With GGA-PBEsol, we obtain for a 2D sheet of SnSSe (in the PtSSe lattice) a lowest zone-centre optic mode frequency (negative when imaginary) of 137.5 1/cm.
With PBE+D3(BJ), we obtain for CaFCl (No. 194) (+1% isotropic strain within the (11-20) plane) a ΔE vs. the undeformed cell of 0.813 meV/atom and an average in-plane normal stress (+ tensile, − compressive) of 0.676 GPa.
With MACE-MPA-0+D3(BJ) (machine-learned potential), we obtain for WS2 (P63/mmc) (-2.4% uniaxial strain along [11-20]) a volume of 17.7 Å³/atom. In experiments on unstrained WS2 (P63/mmc), the volume is 17.68 Å³/atom (diffraction).
Calculations on Mn2AgAl (P4/mmm) (spins alternating (110) planes) with r²SCAN (remark: doubtful: it includes the strain energy of another functional's geometry) yield an energy relative to the FM-initialized state of 60.99 meV per Mn atom.
Calculations on Ba5Mn3O10 (No. 139) with PBE+U yield a volume of 16.1 Å³/atom.
With GGA-PBEsol, we obtain for lithium calcium silicate (No. 121) (pressure: 2.5 GPa) (remark: doubtful) a hole effective mass (harmonic mean over directions) of 2.016 m₀.
Calculations on Ba2ZrTiO6 (No. 123) (uniaxial strain ε = +1% along [001]) with GGA-PBEsol yield a lattice parameter a of 4.096 Å, a c-axis length of 8.222 Å, a crystal density of 6.135 g/cm3, an average nearest-neighbor distance ⟨dNN⟩ of 2.180 Å, a min. O–1NN distance of 1.958 Å and a distance from O to its farthest first-shell neighbor of 2.153 Å.
With GGA-PBEsol, we obtain for rock salt titanium nitride (No. 225) a bulk modulus of 303 GPa. In the lab, it shows a bulk modulus of 318 GPa (rock-salt).